## tetragonal IrPtAg₂ [P4/mmm]
revTPSS results
density of states within about 0.2 eV of the Fermi level: 1.013 states/eV per atom
mean Fermi velocity: 3.989 10⁵ m/s
spin polarisation near the Fermi level: -14.22 %
largest spin moment on one atom: 0.617 μB
Drude plasma energy (mean over directions): 6.574 eV
Drude plasma energy (in the basal plane): 7.432 eV

## YScGaN3 [P3m1]
GW (G0W0 from PBE) results
computed band gap: 1.5 eV

## tetragonal Ga₂AlP₂As [I4̄m2]
revTPSS results
hole mass (harmonic mean over directions): 0.227 m_e

## hexagonal hafnium diboride
DFT (PBEsol) results
density of states within about 0.2 eV of the Fermi level: 0.093 states/eV per atom
Drude plasma energy (mean over directions): 4.671 eV
Drude plasma energy (in the basal plane): 4.752 eV
Drude plasma energy (along c): 4.503 eV
resistivity times mean free path, ρλ (mean over directions): 22.10 10⁻¹⁶ Ω m²
resistivity times mean free path, ρλ (in the basal plane): 21.29 10⁻¹⁶ Ω m²

## AlB2-type YB2 [P6/mmm], at 8 GPa
DFT (PBEsol) results
remark: without LO-TO splitting
highest zone-center phonon frequency: 675 cm-1

## Nb3Sb [Pm-3n]
vdW-DF2 results
computed band gap: 0.0 eV
observed: band gap 0 eV (a metal, no gap)

## cubic Al₃InSb₄ [P4̄3m]
DFT (PBE) results
remark: doubtful
mean electron effective mass: 0.06 m_e

## CuAgO [Cmme]
PET-OMAD-S (machine-learned potential) results
remark: doubtful: the cell and its end members may not have kept one structure
energy of mixing from Cu2O and Ag2O in the Pn-3m structure: -30.46 meV/atom

## tetragonal TaHfC₂ [P4/mmm], on the lattice of TaNbC2
DFT (PBEsol) results
elastic constant C13: 136.2 GPa
elastic constant C33: 824.2 GPa
elastic constant C44: 203.2 GPa
Poisson's ratio (Hill average): 0.221
longitudinal speed of sound in a polycrystal: 6.929 km/s
transverse speed of sound in a polycrystal: 4.147 km/s

## tetragonal TiTaNbC₃ [I4mm]
DFT (PBEsol) results
lowest optical phonon at the zone centre (negative if imaginary): 165.3 cm⁻¹
resistivity from phonons at 300 K (in the basal plane): 16.53 μΩ cm
resistivity from phonons at 300 K (along c): 15.24 μΩ cm
electron-phonon coupling constant λ: 0.570
electrons' mean free path at 300 K: 5.653 nm

## half-Heusler LiMgAs, at 10 GPa
DFT (PBEsol) results
lattice constant a: 5.860 Å
density: 3.504 g/cm³
mean distance to the nearest neighbour: 2.538 Å
shortest distance from As to its first shell of neighbours: 2.538 Å
longest distance from As to its first shell of neighbours: 2.538 Å
change in volume: -14.02 %
observed: LiMgAs (C1_b, F-43m) at ambient pressure: a = 6.19 Å

## palladium, at 4 GPa
r2SCAN meta-GGA results
density of states within about 0.2 eV of the Fermi level: 2.016 states/eV per atom
mean Fermi velocity: 2.955 10⁵ m/s
Drude plasma energy (mean over directions): 7.439 eV
resistivity times mean free path, ρλ (mean over directions): 4.396 10⁻¹⁶ Ω m²
observed: Pd (Fm-3m) at ambient pressure: plasma energy 5.67 eV (from infrared Drude fit, optical)